Simulation summary

Task: estimate the rev-vdW-DF2 result for Ag₃SSe₃Ta in R3m ((0001) plane strained biaxially by -0.75%).
Answer: volume 29.3 Å³/atom

Task: estimate the GGA-PBEsol result for Al₂NP in Cm (uniaxially strained by -3% along [100], zero transverse strain).
Answer: energy relative to the unstrained cell 10.48 meV/atom and uniaxial stress, positive in tension -7.661 GPa

Q: What does GGA-PBEsol give for Mg₂Pb₄S₅Se in Pmm2?
A: The volume is 23.6 Å³/atom.

Task: estimate the LDA+U result for pyrite-type O₂Zn.
Answer: volume 8.4 Å³/atom

Experimentally, F3Lu (Pnma) has an electronic permittivity of 2.453 (along c, 295 K, polarized infrared reflectance) and a refractive index of 1.525 (at 589 nm).
Task: estimate the LDA result for F₃Lu in Pm3̄m (R3̄c symmetry prior to optimization).
Answer: mean electronic relative permittivity 2.046, long-wavelength refractive index (mean over directions) 1.431 and birefringence (extraordinary less ordinary index) 0.000

Task: estimate the HSE06+D3(BJ) result for C₂H₃CuClN in P2₁/m.
Answer: theoretical band gap 4.16 eV

Task: estimate the HSE result for MoRh in P4/mmm (remark: doubtful: it includes the strain energy of another functional's geometry).
Answer: energy relative to the Pmma structure -2.86 meV/atom

Q: What does GFN1-xTB (tight binding) give for WC-type SeZr?
A: The lowest optical phonon at the zone centre (negative if imaginary) is 129.3 cm⁻¹.

Task: estimate the PBEsol+DMFT result for MnPb₂Sc₃ in P3̄m1.
Answer: largest lasting moment of a d shell in the paramagnet 3.524 μB and largest instantaneous moment of a d shell 3.650 μB

Q: What does GGA-PBEsol give for N₆Zn in C2 (uniaxial strain ε = +1% along [100])?
A: The volume is 14.2 Å³/atom.

Q: What does HSE give for Nb2MoZn in P4/mmm (-2.25% uniaxial strain along [110], other dimensions held)?
A: The lowest optical phonon at the zone centre (negative if imaginary) is 136.1 cm⁻¹.

Task: estimate the GGA-PBEsol result for BaSrSe2O8 in R-3.
Answer: lowest optical phonon at the zone centre (negative if imaginary) 50.81 cm⁻¹, mean electronic relative permittivity 3.031, long-wavelength refractive index (mean over directions) 1.741 and birefringence (extraordinary less ordinary index) -0.043